First-principles data

We ran r2SCAN on Cu3PSe4 (P-43m) (remark: without LO-TO splitting) and found that its top optical phonon is 319 cm-1.
When BaSrAg (I4mm, tetragonal) is calculated with PBEsol (remark: without LO-TO splitting), the top optical phonon is 106 cm-1.
When Ta2TiSi3C6 (P3m1, trigonal) is calculated with MACE-MPA-0 (machine-learned potential) (remark: without LO-TO splitting), the top optical phonon is 691 cm-1.
We ran PBEsol on ScRh3 (P63/mmc, hexagonal) (remark: without LO-TO splitting) and found that its top optical phonon is 247 cm-1.
When Ag2Al2SSe3 (C2, monoclinic) (+1.2% [100] uniaxial strain) is calculated with PBEsol (remark: without LO-TO splitting), the top optical phonon is 407 cm-1.
When MoInO4 (Cmmm, orthorhombic) is calculated with HSE06 (remark: without LO-TO splitting), the top optical phonon is 821 cm-1.
We ran HISS on CoMn2Ni (P4/mmm) (on the lattice of CoPt2Ni) (remark: doubtful: a control may not isolate what it is meant to, or may not be quite as described; without LO-TO splitting) and found that its top optical phonon is 277 cm-1.
We ran PBEsol on ScCu2In (Fm-3m, cubic) (in the GdCu2In lattice) (remark: without LO-TO splitting) and found that its top optical phonon is 187 cm-1.
When LaTi3 (P-6m2) is calculated with SevenNet-l3i5 (machine-learned potential) (remark: without LO-TO splitting), the top optical phonon is 211 cm-1.
We ran r2SCAN on ilmenite magnesium titanate (+2% (11-20) biaxial strain) (remark: without LO-TO splitting) and found that its top optical phonon is 705 cm-1. Experiment gives unstrained MgTiO3 (R-3) a highest zone-centre phonon of 714 cm⁻¹ (powder, 293 K, Raman spectroscopy).
When KRhSe2 (R3m, rhombohedral) ((0001) biaxial strain, ε∥ = +3%, ε⊥ = 0) is calculated with r2SCAN (remark: without LO-TO splitting), the top optical phonon is 224 cm-1.
When dinickel germanide (Ni2Ge) (P63/mmc, hexagonal) (+1% (0001) biaxial strain) is calculated with r2SCAN (remark: without LO-TO splitting), the top optical phonon is 281 cm-1.
We ran rVV10 on TiSn2S5Se (P3m1, trigonal) (remark: without LO-TO splitting) and found that its top optical phonon is 343 cm-1.
When TiPdNiGa (F-43m) (on the lattice of TiPdNiAl) is calculated with HSE06 (remark: without LO-TO splitting), the top optical phonon is 230 cm-1.
We ran PBEsol on Ca2Cu4Te3Se (Cm) (at 6 GPa) (remark: without LO-TO splitting) and found that its top optical phonon is 237 cm-1.
We ran r2SCAN on ZrNi5 (Cmmm, orthorhombic) (+1.6% [010] uniaxial strain) (remark: without LO-TO splitting) and found that its top optical phonon is 259 cm-1.